Pd$_4$GaAl$_4$ (R$\bar{3}$m) by DFT (r2SCAN) -> K$_0$ 149 GPa
sodium hexafluoroscandate (Na$_3$ScF$_6$) (P2$_1$/c) by r2SCAN+rVV10 -> K$_0$ 52 GPa; vs observed: bulk modulus = 46 GPa (single crystal, high-pressure single-crystal X-ray diffraction)
Mg$_4$As$_2$Te (P6$_3$/mmc) by DFT (r2SCAN) -> K$_0$ 56 GPa
Y$_2$Hf$_2$N$_3$F$_2$ (R$\bar{3}$m) by DFT (r2SCAN) -> K$_0$ 91 GPa